{"formula": "FeNi4In5", "sg": "P4/mmm", "xc": "TM", "DOS within ~0.2 eV of E_F [states/eV per atom]": 0.511, "largest local spin magnetic moment μ_spin [μB]": 2.217}
{"formula": "MoInN2", "sg": "R-3m", "xc": "r2SCAN", "DOS within ~0.2 eV of E_F [states/eV per atom]": 0.582, "Fermi velocity averaged over the Fermi surface [10⁵ m/s]": 3.894}
{"formula": "ordered In0.4Ga0.6P0.8As0.2", "sg": "Cm", "case": "under 6 GPa pressure", "xc": "PBEsol", "theoretical lowest direct bandgap [eV]": 1.207}
{"formula": "Nb3HfN2", "sg": "P4mm", "xc": "r2SCAN", "DOS within ~0.2 eV of E_F [states/eV per atom]": 0.635, "shear modulus (VRH average) [GPa]": 104.6, "polycrystalline Young's modulus (Hill) [GPa]": 270.3, "C11 [GPa]": 340.7, "C12 [GPa]": 105.0, "C13 [GPa]": 171.8}
{"formula": "Mn3W4", "sg": "R-3m", "xc": "PBEsol", "C13 [GPa]": 181.4, "C33 [GPa]": 467.3, "C44 [GPa]": 110.0, "largest local spin magnetic moment μ_spin [μB]": 1.898, "Voigt-Reuss-Hill Poisson ratio ν_VRH": 0.315, "longitudinal wave speed c_L in a polycrystal [km s⁻¹]": 5.269}
{"formula": "PtLaIn2", "sg": "Cmcm", "xc": "PBEsol", "remark": "without LO-TO splitting", "highest-frequency Γ mode without LO–TO splitting [1/cm]": 163}
{"formula": "B2PN", "sg": "Pm", "xc": "PET-OMAD-S (machine-learned potential)", "remark": "doubtful: it includes the strain energy of another functional's geometry", "formation energy [eV/atom]": -0.26}
{"formula": "ordered Ta0.25Nb0.75W0.5Mo1.5", "sg": "Immm", "xc": "SevenNet-0 (machine-learned potential)", "minimum optical phonon frequency ω_min at the Γ point (imaginary modes negative) [1/cm]": 61.15}
{"formula": "Cs2Na2Mg4Sb3As", "sg": "I4mm", "xc": "r2SCAN", "theoretical lowest direct bandgap [eV]": 1.177}
{"formula": "lithium niobite (NbLiO2)", "case": "ε_[11-20] = -2.4%, uniaxial", "xc": "PBEsol", "V/N [A^3/atom]": 9.3, "experiment": "unstrained NbLiO2 (P63/mmc): volume = 9.66 Å³/atom (diffraction)"}
{"formula": "CaCs2ClI3", "sg": "Immm", "xc": "HSE06", "theoretical bandgap [eV]": 5.05}
{"formula": "MoP2", "sg": "Pa-3", "xc": "MACE-MPA-0 (machine-learned potential)", "V/N [A^3/atom]": 18.1}
{"formula": "Al4Co4TaTi3", "sg": "Pmm2", "xc": "PBEsol", "remark": "without LO-TO splitting", "highest-frequency Γ mode without LO–TO splitting [1/cm]": 424}
{"formula": "SnIn7Ir4Rh2", "sg": "Pm", "xc": "PET-OMat-S (machine-learned potential)", "minimum optical phonon frequency ω_min at the Γ point (imaginary modes negative) [1/cm]": 44.85}
{"formula": "Ga3Pt12Ir", "sg": "P4/mmm", "xc": "SevenNet-0 (machine-learned potential)", "minimum optical phonon frequency ω_min at the Γ point (imaginary modes negative) [1/cm]": 22.76}
{"formula": "ScSi2", "sg": "Fm-3m", "xc": "HSE06", "remark": "doubtful: it includes the strain energy of another functional's geometry", "formation energy [eV/atom]": 0.17}
{"formula": "ordered In0.25Al0.75Sb0.25As0.75", "sg": "P3m1", "xc": "MS-B86bl", "formation energy [eV/atom]": -0.35}
{"formula": "C2N4O4Se3", "sg": "C2/c", "xc": "r2SCAN+D3(BJ)", "m_e* [m₀]": 2.09}
{"formula": "B4As3P", "sg": "P-43m", "xc": "r2SCAN", "theoretical lowest direct bandgap [eV]": 1.510}
{"formula": "NiCaO2", "sg": "P4/mmm", "case": "under 8 GPa pressure", "xc": "r2SCAN-L", "remark": "doubtful", "magnetic moment per atom [μB per atom]": 0.05}
{"formula": "Ti2Sr2P2OF2", "sg": "I4/mmm", "xc": "PBEsol", "C33 [GPa]": 103.5, "C44 [GPa]": 44.98, "Voigt-Reuss-Hill Poisson ratio ν_VRH": 0.267, "longitudinal wave speed c_L in a polycrystal [km s⁻¹]": 5.954, "polycrystalline shear wave velocity [km s⁻¹]": 3.356, "elastic Debye temperature θ_D [K]": 435.6}
{"formula": "Zn3AuSr4", "sg": "Pmm2", "xc": "HSE06", "V/N [A^3/atom]": 32.0}
{"formula": "Rb4Te3Se", "sg": "Pm", "case": "-1.5% biaxial strain in the (001) plane", "xc": "r2SCAN", "direction-averaged hole mass m_h (harmonic mean) [m₀]": 0.660, "total energy per atom referenced to zero strain [meV/atom]": 1.616, "average of the two in-plane principal stresses (tension taken as positive) [GPa]": -0.449}
{"formula": "Au4CaSb2", "sg": "R-3m", "xc": "r2SCAN", "DOS within ~0.2 eV of E_F [states/eV per atom]": 0.203}